DFT results

1. Cr2WNbN2 in P4mm: GGA-PBE calculated VBM–CBM gap 0.0 eV
2. Al4TeSeS2 in P3m1, Si at the Al position (site 3 of 4), 1 out of 16: MACE-MPA-0+D3(BJ) (machine-learned potential) energy of substitution 1.0 eV
3. L21 InCu2La, (110) slab, slab thickness = 7.2 Å: r2SCAN meta-GGA E_vac − EF 3.2 eV
4. TlCl in Fm-3m, neutral Cl vacancy, 32-atom cell, Cl-rich: SevenNet-l3i5 (machine-learned potential) formation energy E_f 2.2 eV
5. fcc Zr: GGA-PBE V/N 23 A^3/atom [measured: Zr (Im-3m): volume = 23.72 Å³/atom (diffraction)]
6. Ge3Si2C in Cm, (010) surface, 5.4 Å film: r2SCAN meta-GGA E_vac − EF 5.1 eV
7. SnTi2S3Se3, nanosheet: GGA-PBEsol average nearest-neighbour interatomic distance 2.487 Å, vertical height h between the lowest and highest atoms 2.961 Å, lattice parameter along the a axis 6.150 Å, mean interatomic distance between titanium and its 6 nearest neighbouring atoms 2.498 Å, mean interatomic distance between tin and its 6 nearest neighbouring atoms 2.633 Å
8. WReO6 in P4/mmm, Nb substituting for Re, 1 in 4: GGA-PBEsol (remark: doubtful) DOS near EF (about ±0.4 eV) 0.128 states/eV per atom
9. AgAl in Pm, Zn substituting for Ag (site 3 of 4), under +1.5% of biaxial strain in the (001) plane, 25% Zn: GGA-PBEsol lattice parameter along the a axis 5.663 Å, b lattice parameter 2.981 Å, length of lattice vector c 7.828 Å, avg. dopant–NN distance (12 neighbors) 2.840 Å, per-atom volume change ΔV/V0 0.173 %
10. In2CS in R3m, (11-20) slab, slab thickness = 7.7 Å: DFT-LDA (remark: doubtful: it includes the strain energy of another functional's geometry) E_surf 1.0 J/m2
11. SnGe in R-3m: GGA-PBE DOS near EF (about ±0.4 eV) 0.176 states/eV per atom
12. FeB-type TiSi in Pnma, (001) surface, 12.5 Å film: r2SCAN meta-GGA (remark: doubtful: it includes the strain energy of another functional's geometry) E_surf 2.6 J/m2
13. MoReS2Te2 in Imm2, neutral Te vacancy (next to 2 Mo and 1 Re), 24-atom cell: r2SCAN meta-GGA DOS near EF (about ±0.4 eV) 0.328 states/eV per atom
14. Cd2Mg2Se3Te in P3m1, (11-20) slab, slab thickness = 8.8 Å: PET-MAD-S 1.6 (machine-learned potential) E_surf 0.3 J/m2
15. CdIn4As4S in R3m, (11-20) surface, 6.5 Å film: HSE06 hybrid DFT ionization potential (IP) 5.4 eV
16. MgZnO2 in R-3m, neutral Mg-on-Zn antisite, under +2.4% of biaxial strain in the (0001) plane ({111} on the underlying cubic axes), 28-atom cell, from the pure elements: PBEsol+D3(BJ) (remark: doubtful: it includes the strain energy of another functional's geometry) formation energy E_f -2.9 eV